First-principles data

r2SCAN meta-GGA predicts that Ca3Al3SbSi2O14 (No. 150) has a formation enthalpy of -3.08 eV atom⁻¹.
r2SCAN meta-GGA gives rock-salt SnP (No. 225) a formation enthalpy of 0.00 eV atom⁻¹.
As measured, CaAlSiO4F (C2/c) has a formation enthalpy of -2733 kJ/mol (298.15 K, thermodynamic retrieval using the calorimetric entropy). r2SCAN meta-GGA predicts that CaAlSiO4F (No. 15) has a formation enthalpy of -3.44 eV atom⁻¹.
r2SCAN+U gives NASICON-type MnTi4(PO4)6 a formation enthalpy of -2.80 eV atom⁻¹.
r2SCAN meta-GGA predicts that a random alloy of Zn0.625Mg0.375TiO3 (R-3) has a formation enthalpy of -2.88 eV atom⁻¹.
r2SCAN meta-GGA gives a randomly mixed alloy of SrxCa1−xTa2O6 (x = 0.5) (No. 62) a formation enthalpy of -3.29 eV atom⁻¹.
r2SCAN meta-GGA predicts that a randomly mixed alloy of CuTiCoS4 (No. 227) has a formation enthalpy of -0.92 eV atom⁻¹.
r2SCAN meta-GGA predicts that NiIrO4 (No. 109) has a formation enthalpy of -0.96 eV atom⁻¹.
r2SCAN meta-GGA gives YRu2P2 (I4/mmm) a formation enthalpy of -1.13 eV atom⁻¹.
r2SCAN meta-GGA predicts that a randomly mixed alloy of FeSi1−xTix (x = 0.767) (No. 221) has a formation enthalpy of -0.31 eV atom⁻¹.
r2SCAN+rVV10 gives ScAs3S6 (P21/m) a formation enthalpy of -0.62 eV atom⁻¹.
r2SCAN meta-GGA gives Ba2AlSn2 (No. 12) a formation enthalpy of -0.62 eV atom⁻¹.
r2SCAN+rVV10 predicts that AgCuCdSiTe4 (No. 82) has a formation enthalpy of -0.19 eV atom⁻¹.
In experiments on ZnTe (F-43m), the formation enthalpy is -28.1 kcal/mol, or -0.609 eV/atom (298 K). r2SCAN+rVV10 gives ZnTe (No. 216) a formation enthalpy of -0.53 eV atom⁻¹.
r2SCAN+rVV10 gives a randomly mixed alloy of Si(S1−xSex)2 (x = 0.25) (No. 72) a formation enthalpy of -0.68 eV atom⁻¹.
r2SCAN meta-GGA predicts that a randomly mixed alloy of Ti3Ga0.5Ge0.5C2 (No. 194) has a formation enthalpy of -0.95 eV atom⁻¹.